Calculated properties

Formula & Symmetry & System & Theory & Result & experiment \\
\hline
Ta2MoS6 & P3m1, no. 156 & - & rev-vdW-DF2 & volume 18.8 Å³ per atom & - \\
BiCO2I3 & P4mm, no. 99 & - & r2SCAN+D4 & density 4.32 g/cm³; energy above competing phases 118 meV/atom & - \\
InVO4 & Cmcm, no. 63 & - & DFT-HSE06 & calculated least direct gap 4.71 eV & - \\
NaPtH3 & Pm-3m, no. 221 & - & phonons alone in PBEsol, at 300 K & mean free path of electrons at 300 K 96.4 nm & - \\
Li2BeF4 & Cmcm, no. 63 & - & r2SCAN+rVV10 & formation energy -3.34 eV per atom & Li2BeF4 (R-3): formation enthalpy -543.4 kcal/mol, or -3.366 eV/atom (298 K) \\
InTe & C2/m & - & DFT-r2SCAN & calculated band gap 0.95 eV & InTe (tetragonal TlSe-type, I4/mcm): band gap 0.4 eV (77 K, scanning tunnelling spectroscopy) \\
SrB2H6 & R-3, no. 148 & - & DFT-r2SCAN & net magnetic moment 0.00 μB per atom & - \\
K2Au3In & Pmma, no. 51 & - & DFT-r2SCAN & volume 27.6 Å³ per atom & - \\
LaBiO2Te & I41/amd, no. 141 & - & DFT-HSE06 & calculated least direct gap 1.92 eV & - \\
K2ZnGeS4 & P42/nnm, no. 134 & - & r2SCAN+rVV10 with independent particles and HSE06's gap, at long wavelengths & long-wave birefringence by independent particles 0.002; long-wave refractive index by independent particles 2.16 & - \\
CaHgPb6 & Fm-3m, no. 225 & - & anisotropic Eliashberg theory in PBEsol & superconducting temperature by anisotropic Eliashberg theory 1.9 K & - \\
LiTe2 & P-3m1, no. 164 & - & r2SCAN+rVV10 & net magnetic moment 0.00 μB per atom & - \\
K2NaIrF6 & Fm-3m, no. 225 & - & DFT-HSE06 & calculated band gap 4.68 eV & - \\
CaCu4P2 & R-3m & compare: structure & DFT (LDA) & volume in LDA 13.86 Å³ per atom; formation energy in LDA -0.470 eV per atom & - \\
Tl4SiS4 & I-4, no. 82 & - & r2SCAN+rVV10 & density 6.70 g/cm³; cohesive energy 3.55 eV/atom & Tl4SiS4 (monoclinic): density 6.59 g/cm³ (calculated from lattice parameters, X-ray) \\
CsNbMoN4 & P63, no. 173 & - & DFT-r2SCAN & calculated least direct gap 1.54 eV & - \\